Computed values

crystal & space group & case & measured & method & result \\
\hline
NbO$_{6}$Rb$_{2}$Ta & Imm2 & - & - & HSE06 & electron effective mass 0.56 electron masses \\
güggenite (Cu$_{2}$MgO$_{3}$) & - & uniaxial strain ε = +0.5% along [100] & - & PBEsol & energy relative to the unstrained cell 0.163 meV/atom; uniaxial stress, positive in tension 1.349 GPa \\
C$_{2}$NiO$_{6}$Pb & R-3m & - & - & M05-2X & magnetic moment 0.20 μB per atom \\
Ge$_{2}$H$_{2}$O$_{3}$ & R-3 & - & - & rev-vdW-DF2 & onset of strong absorption (10 per μm) 4.864 eV; reflectance at 589 nm 8.452 %; refractive index at 589 nm 1.820; extinction coefficient at 589 nm 0.000; refractive index at 193 nm 1.953; extinction coefficient at 193 nm 0.867 \\
Ba$_{3}$O$_{9}$Y$_{4}$ & R3 & - & band gap 5.59 eV (powder, diffuse reflectance) & HSE06 & theoretical band gap 4.94 eV \\
Mo$_{15}$Se$_{19}$Sn$_{2}$ & R-3c & -3% equibiaxial strain in (0001) & - & PET-MAD-S 1.6 (machine-learned potential) & energy relative to the unstrained cell 6.331 meV/atom; mean in-plane stress, positive in tension -1.577 GPa \\
Ge$_{9}$Sn & I-4 & - & - & HSE06 & volume 24.0 Å³ per atom \\
C$_{2}$Ge$_{13}$Si & Cm & uniaxial strain ε = -2% along [001] & - & r2SCAN & lattice constant a 25.74 Å; lattice constant b 3.833 Å; lattice constant c 6.462 Å; density 5.354 g/cm³; mean distance to the nearest neighbour 2.228 Å; shortest distance from Si to its first shell of neighbours 2.323 Å \\
Si2GeO6 & C2 & - & - & PBEsol & volume 13.1 Å³ per atom \\
Co4PtCu & P-6 & - & - & LDA & formation energy 0.04 eV per atom \\
Cs$_{2}$H$_{2}$Te & C2/c & - & - & HSE06 & theoretical smallest direct gap 3.677 eV \\
zinc oxide & P3m1 & +1.2% equibiaxial strain in (0001) & unstrained ZnO (wurtzite, P63mc): hole mass 0.59 m_e (single value) & BLYP & hole mass (harmonic mean over directions) 0.442 m_e; energy relative to the unstrained cell 3.331 meV/atom; mean in-plane stress, positive in tension 2.893 GPa \\
CdH$_{4}$K$_{2}$ & I4/mmm & with the lattice vectors of K$_{2}$MgH$_{4}$ & - & PBEsol & elastic constant C33 50.19 GPa; elastic constant C44 13.57 GPa; Poisson's ratio (Hill average) 0.265; longitudinal speed of sound in a polycrystal 4.271 km/s; transverse speed of sound in a polycrystal 2.415 km/s; elastic Debye temperature 322.4 K \\
B$_{2}$Ce$_{3}$N$_{3}$Ni$_{2}$ & I4/mmm & -0.5% equibiaxial strain in (001) & - & HSE06 & theoretical band gap 0.00 eV \\
GeIr$_{3}$PdSi$_{3}$ & R3 & - & - & r2SCAN & density 12.65 g/cm³; mean distance to the nearest neighbour 2.486 Å; lattice constant a 6.752 Å; lattice constant c 8.376 Å; mean distance from the Ir site to its 13 nearest neighbours 2.762 Å \\
AlB$_{4}$Ti & P6/mmm & +3% equibiaxial strain in (11-20) & - & PBEsol & volume 8.9 Å³ per atom \\